Calculated properties

Pd<sub>5</sub>IrGeSi<sub>2</sub> [Amm2, No. 38], +1.5% biaxial strain in the (010) plane by DFT-r2SCAN -> longest center-to-vertex distance in the Si coordination polyhedron 3.038 Å, ε<sub>zz</sub> (z normal to the (010) plane) -1.707 %
rhombohedral germanium(II) telluride by r2SCAN+rVV10 -> G<sub>Hill</sub> 28.62 GPa, Young's modulus (Voigt–Reuss–Hill average) 68.28 GPa, elastic stiffness c11 100.7 GPa, elastic stiffness c12 19.07 GPa, elastic stiffness c13 20.48 GPa [expt.: shear modulus 23.4 GPa (ultrasonic pulse-echo time of flight), Young's modulus 50.9 GPa (resonant ultrasound spectroscopy at room temperature)]
Li3TaO4 [Pmn21], +1% uniaxial strain along [001] by rSCAN -> electron band mass 0.69 m₀
klockmannite cupric selenide by PBE+D3(BJ) -> volume per atom 20 Å3/atom [expt.: volume 19.31 Å³/atom (diffraction)]
Li<sub>2</sub>SnN<sub>2</sub> [P-3m1, No. 164], +1.5% uniaxial strain along [0001] by PET-OMat-S (machine-learned potential) -> E<sub>strain</sub> 1.056 meV per atom, uniaxial stress σ (positive in tension) 2.116 GPa
Mn<sub>6</sub>ZnGeC<sub>2</sub> [P4/mmm, No. 123], +0.5% uniaxial strain along [001] by SevenNet-l3i5 (machine-learned potential) -> volume per atom 11 Å3/atom
CsKMnH6 [F-43m] by DFT-PBEsol -> G<sub>Hill</sub> 5.83 GPa, Young's modulus (Voigt–Reuss–Hill average) 15.38 GPa, elastic stiffness c11 23.30 GPa, elastic stiffness c12 9.49 GPa, elastic stiffness c44 5.21 GPa, maximum local spin moment 3.061 Bohr magnetons
Ho<sub>6</sub>Ni<sub>2</sub>Sn [Immm, No. 71] by DFT-PBE -> unit-cell edge length a 9.228 Å, cell length b 9.646 Å, lattice parameter c 10.12 Å
Sr2BiNbO6 [P4/mmm] by DFT-PBE -> volume per atom 16 Å3/atom
Ga4AlAs5 [Cm], +2% uniaxial strain along [010] by PW91 -> electron band mass 0.02 m₀
MgZnSi<sub>2</sub>N<sub>4</sub> [Pc, No. 7], +2.4% uniaxial strain along [010] by DFT-PBEsol -> directionally averaged hole effective mass (harmonic mean) 1.124 m₀, E<sub>strain</sub> 4.891 meV per atom, uniaxial stress σ (positive in tension) 6.609 GPa
MnGa4 [Im-3m], +2.4% biaxial strain in the (001) plane by DFT-r2SCAN -> volume per atom 18 Å3/atom